Calculated properties

According to CAM-B3LYP, CdHgZn2Se4 (space group P-42m, No. 111) has a calculated bandgap of 3.7 eV.
At the TPSSh level, Sc3AlO6 (space group R-3, No. 148) shows a calculated bandgap of 5.6 eV.
According to DFT (PBEsol), Pb2GeSi (space group I212121, No. 24) has a calculated bandgap of 0.0 eV.
At the TPSS level, SrInO3 (space group Pm-3m, No. 221) shows a calculated bandgap of 0.0 eV.
At the GW (G₀W₀@HSE06) level, SrCd4Se2S3 (space group Immm, No. 71) shows a calculated bandgap of 1.4 eV.
According to HSE12s, Nb2PdSi2 (space group Immm, No. 71) (uniaxial strain ε = +1.5% along [100]) has a calculated bandgap of 0.0 eV.
At the DFT (r2SCAN) level, ScGaCu2O4 (space group P-3m1, No. 164) ((1,1) superlattice) shows a calculated bandgap of 1.4 eV.
According to GW (G₀W₀@r²SCAN), AlSiP (space group P3m1, No. 156) (uniaxial strain ε = -1.5% along [0001]) has a calculated bandgap of 1.8 eV.
According to PBEsol+SOC, Hf2TiMnAl3 (space group P6mm, No. 183) (uniaxial strain ε = -2% along [11-20]) has a calculated bandgap of 0.0 eV.
At the DFT (LDA) level, HgZnSSe (space group R3m) (-1.5% biaxial strain in the (0001) plane, other dimensions held) shows a calculated bandgap of 0.0 eV.
According to hybrid DFT (HSE06), zircon-type HfSiO4 (applied [110]–[001] shear of +1.5%) has a calculated bandgap of 6.8 eV. Measurements on unstrained HfSiO4 (amorphous) find a band gap of 6.0 eV.
At the hybrid DFT (HSE06) level, MgGa2Se3Te (space group P1, No. 1) (under uniaxial strain of +1.5% in the [010] direction, other dimensions fixed) shows a calculated bandgap of 2.5 eV.
At the HSEsol level, MgO2 (space group Cmcm) shows a calculated bandgap of 3.8 eV. Experiment gives MgO2 (Pa-3) an optical gap of 4.41 eV (nanostructure, UV-Vis absorption).
According to HSEsol, Ga2Se2Te (space group I41md, No. 109) (uniaxial strain ε = -2% along [001]) has a calculated bandgap of 2.5 eV.
According to LDA+U, Hg4SSe2Te (space group Cmmm, No. 65) has a calculated bandgap of 0.0 eV.
According to DFT (PBEsol), MgAgZn (space group P-6m2, No. 187) has a calculated bandgap of 0.0 eV.
At the DFT (r2SCAN) level, VFePtPd (space group I-4m2, No. 119) (remark: doubtful) shows a calculated bandgap of 0.0 eV.
According to hybrid DFT (HSE06), TlNO3 (space group R3m, No. 160) (at the lattice parameters of KNO3) has a calculated bandgap of 4.3 eV.
According to DFT (r2SCAN), La2CoRh2Ni (space group C2/m, No. 12) has a calculated bandgap of 0.0 eV.
At the HSE06+D3(BJ) level, In3GaSe2S2 (space group R3m, No. 160) (at 1.5 GPa) shows a calculated bandgap of 1.5 eV.
At the hybrid DFT (HSE06) level, α-PbO (space group P4/nmm, No. 129) shows a calculated bandgap of 1.9 eV. When PbO (P4/nmm) is measured, the band gap is 1.9 eV (tetragonal alpha-PbO, optical measurement).
At the DFT (r2SCAN) level, PtAu3Al8 (space group Pm-3m, No. 221) shows a calculated bandgap of 0.0 eV.
At the hybrid DFT (HSE06) level, KAu2PSe4 (space group I222, No. 23) (at 1.5 GPa) shows a calculated bandgap of 1.6 eV.
According to DFT (LDA), NiPt3Si8 (space group Pm-3m, No. 221) has a calculated bandgap of 0.0 eV.
According to hybrid DFT (HSE06), Na2InGaSe4 (space group I-4, No. 82) (at 1 GPa) has a calculated bandgap of 2.6 eV.
According to TASK, cubic Cs2NaAlF6 (space group Fm-3m) (remark: doubtful: differences from other cells or methods may come from unequal k-meshes, smearings or other settings) has a calculated bandgap of 10.6 eV.
According to hybrid DFT (HSE06), cubic In2Ge2O7 has a calculated bandgap of 3.1 eV. When In2Ge2O7 (C2/m) is measured, the band gap is 4.43 eV.
At the B3LYP level, beta-Al2TiO5 (space group Cmcm, No. 63) shows a calculated bandgap of 5.0 eV.
At the hybrid DFT (HSE06) level, Ga2Al2N3P (space group Cmm2) shows a calculated bandgap of 0.9 eV.
At the HSE12 level, Ir3Zn (space group Cmmm) shows a calculated bandgap of 0.0 eV.
According to hybrid DFT (HSE06), LiSc2TaO6 (space group R3, No. 146) (+0.75% (0001) biaxial strain) has a calculated bandgap of 6.0 eV.
At the hybrid DFT (HSE06) level, BaAu2SiSe4 (space group I222, No. 23) shows a calculated bandgap of 1.6 eV.